Calculated properties

Lu₃Nb₂C₅ (R3̄m) | r2SCAN meta-GGA | G: 147.8 GPa | elastic modulus (E): 356 GPa
ErRe₂SiC (Cmcm) | r2SCAN meta-GGA | G: 83 GPa | elastic modulus (E): 222 GPa
CsSi4(SeH)3Se7 (P1) | r2SCAN+rVV10 | G: 6.6 GPa | elastic modulus (E): 16.5 GPa
SnGeF6 (P3) | r2SCAN meta-GGA | G: 11.9 GPa | elastic modulus (E): 31.8 GPa
Y₂PaBH₄ (R3m) | r2SCAN meta-GGA | G: 52.6 GPa | elastic modulus (E): 133 GPa
Nb₃Re (Immm) | r2SCAN meta-GGA | G: 85.4 GPa | elastic modulus (E): 227 GPa
KAu(SH)₂ (C2) | r2SCAN+rVV10 | G: 5 GPa | elastic modulus (E): 14 GPa
Li₂PtF₆ (P3̄1m) | r2SCAN meta-GGA | G: 37.4 GPa | elastic modulus (E): 94.4 GPa
GdCo₂B₂ (I4/mmm) | r2SCAN meta-GGA | G: 108.9 GPa | elastic modulus (E): 264 GPa
KAg₃S₂ (P3̄m1) | r2SCAN+rVV10 | G: 9.7 GPa | elastic modulus (E): 24.8 GPa
h-ZrRuP (P6̄2m) | r2SCAN meta-GGA | G: 95.5 GPa | elastic modulus (E): 251 GPa
KIO₃ (Cc) | r2SCAN+rVV10 | G: 13.8 GPa | elastic modulus (E): 36.3 GPa
CaRu3B2 (P6/mmm) | DFT (PBEsol) | G: 75 GPa | elastic modulus (E): 202 GPa
Zn4SCl6 (F-43m) | r2SCAN+rVV10 | G: 11.8 GPa | elastic modulus (E): 30.9 GPa
La₃Cu₄P₄O₂ (I4/mmm) | r2SCAN meta-GGA | G: 50 GPa | elastic modulus (E): 127 GPa
Pd2CuZn (P4/mmm) | r2SCAN meta-GGA | G: 60 GPa | elastic modulus (E): 160 GPa
type-a KCuF₃ | r2SCAN+rVV10 | G: 34 GPa | elastic modulus (E): 87 GPa
monoclinic LaPO₄ | r2SCAN meta-GGA | G: 53 GPa | elastic modulus (E): 139 GPa; vs measured: shear modulus 52 GPa (monazite), Young's modulus 151 GPa (polycrystal)
FrUTaO₆ (P4₁), NSP calculation | r2SCAN meta-GGA | G: 56.8 GPa | elastic modulus (E): 139 GPa
Sr2HoSbO6 (P21/c) | r2SCAN meta-GGA | G: 81 GPa | elastic modulus (E): 205 GPa
ZrO2 (P42/nmc) | r2SCAN+rVV10 | G: 78.6 GPa | elastic modulus (E): 208 GPa; vs measured: Young's modulus 200 GPa (tetragonal (Y-TZP), ceramic, yttria-stabilised); ZrO2 (baddeleyite, P21/c): shear modulus 97 GPa
YAlO₃ (Pnma) | r2SCAN meta-GGA | G: 125 GPa | elastic modulus (E): 314 GPa
CsNaSb2S4 (P2/c) | r2SCAN+rVV10 | G: 8.6 GPa | elastic modulus (E): 22.6 GPa
YSF (Pnma) | r2SCAN meta-GGA | G: 53.2 GPa | elastic modulus (E): 133 GPa